Simulation summary

CsCl-type RhIn (Pm-3m) | r2SCAN+rVV10 | volume per atom 16 Å³/atom [measured: volume = 16.32 Å³/atom (diffraction)]
antifluorite Mg$_{2}$C, +1.5% isotropic strain within the (110) plane | GGA-PBEsol | lowest q = 0 optical phonon frequency ν$_{opt}$ (minus sign if imaginary) 355.2 1/cm
Zn$_{3}$S$_{2}$Se (R3m, no. 160) | DD-r2SCANH | computed minimum direct band gap 3.098 eV
AlB2N3 (Imm2), -1% uniaxial strain along [010] | optPBE-vdW | volume per atom 7 Å³/atom
AgSn2 (R-3m) | r2SCAN+rVV10 (remark: doubtful) | ⟨v$_{F}$⟩ 10.31 10⁵ m/s
cubic Ba2 Ir1 O6 Zn1 (Fm-3m), +1% equibiaxial strain in (001) | SCAN+rVV10 (remark: not the ground state) | net magnetization 0.0 Bohr magnetons per atom
Cd$_{2}$Hg$_{2}$SeTe$_{3}$ (R3m, no. 160) | Stillinger-Weber (force field) | bulk elastic modulus 45 GPa
PS$_{2}$ (C2, no. 5) | rVV10 | computed minimum direct band gap 1.996 eV